hexagonal FeGe [P6/mmm]; GGA-PBEsol; net magnetic moment μ 0.64 Bohr magnetons per atom [observed: FeGe (cubic B20, P213): saturation moment per atom = 0.5 μB]
CoPt2Cu3 [Cmcm]; LDA; net magnetic moment μ 0.20 Bohr magnetons per atom
TaIrCoAl [R3m]; PBEsol+SOC; net magnetic moment μ 0.00 Bohr magnetons per atom
Cr1 Fe1 Hf2 Mn2 [#12]; EV93 (remark: doubtful); net magnetic moment μ 0.56 Bohr magnetons per atom